Calculated properties

According to HSE, monoclinic Sr2ScHfO6 [C2/m, no. 12] has a magnitude of the largest O magnetic moment within atomic spheres of 0.22 μ_B. According to r²SCAN, Cu2ZnSiTe2S2 [C2] has a ratio of bulk to shear moduli (K/G) of 2.16, a longitudinal elastic wave velocity (vl) of 4.68 km/s, a S-wave velocity VS of 2.50 km/s, an average sound velocity of 2.79 km/s, a Debye temperature (ΘD) of 298 K and an amorphous limit of the lattice thermal conductivity of 0.69 W m⁻¹ K⁻¹. According to r²SCAN, triclinic MgV2Te2O10 [P-1, no. 2] has a V/N of 12.1 Å^3/atom. According to r²SCAN, HfZr3Rh4 [P4/mmm] has a density of states at the Fermi energy of 0.94 per eV per atom. According to r²SCAN, rhombohedral ordered Ga1.5Al0.5O3 [R-3, no. 148] has a r2SCAN band gap before spin-orbit correction of 4.21 eV. In experiments on Ga1.5Al0.5O3 (alloy, monoclinic beta, C2/m), the band gap is 5.15 eV (film, XPS energy loss onset). According to r²SCAN, Ti5SiB2 [I4/mcm] has an unscreened plasma energy of the conduction electrons of 2.40 eV, a lowest-energy plasmon of 18.99 eV, a solar energy absorption of an opaque layer of 47 %, a daylight transmission at 10 nm thickness of 25 %, a hyperbolic bandwidth of 0.00 eV and a ⟨ε2^inter⟩ (800–2500 nm) of 31. According to r2SCAN + SOC, hexagonal Y3CuSnS7 [P6_3, no. 173] has an energy separation of the spin-split valence bands of 33 meV and a spin-splitting energy ΔE (CB) of 1 meV. At the r²SCAN level, La4Au2In5 [P2/m] shows a shortest Au–Au bond length of 2.92 Å, a closest Au–In contact distance of 3.05 Å, a shortest In–In bond length of 3.05 Å and a closest La–Au contact distance of 3.13 Å.